Simulation summary

## ordered GeTe0.25Se0.75 [R-3m]
HSE results
remark: doubtful: the gap is so narrow that the bands may be inverted
hole effective mass mh* harmonically averaged over directions: 1.044 m_0

## rocksalt BaO
SevenNet-l3i5+D3(BJ) (machine-learned potential) results
formation energy per atom: -2.6 eV atom⁻¹
expt.: formation enthalpy = -548 kJ/mol, or -2.84 eV/atom (quoted experimental value)

## Rh3Sn7 [Im-3m]
r²SCAN results
unit cell dimension a: 9.416 Å

## GdVO4, (100) film, about 7 Å thick, with Se for the outermost O
EV93 results
largest atomic spin magnetic moment: 6.751 Bohr magnetons

## La2AgSi3 [P-6m2]
MACE-MPA-0 (machine-learned potential) results
modulus of rigidity (Hill average): 40.49 GPa
Hill Young's modulus EH: 102.9 GPa
elastic stiffness constant C11: 135.8 GPa
elastic stiffness constant C12: 64.01 GPa
elastic stiffness constant C13: 41.41 GPa
elastic stiffness constant C33: 113.9 GPa

## Pd14AuBi [P4/mmm], V_Pd^{0} center (site 1 of 5), 32-atom cell, from the pure elements
HSE results
remark: doubtful: it includes the strain energy of another functional's geometry
formation enthalpy: 1.2 eV

## Zr4CoCu3 [Pmm2], Zr_Co^{0} center, 32-atom cell
HSE results
electronic density of states near the Fermi level (within about 0.4 eV): 0.757 states/eV per atom

## GaAl4Se7 [Pmn21], neutral Al vacancy (site 1 of 2), 24-atom cell
r²SCAN results
average outward relaxation of the first-neighbor shell around the defect: -0.153 Å
largest displacement magnitude among host-lattice atoms: 0.935 Å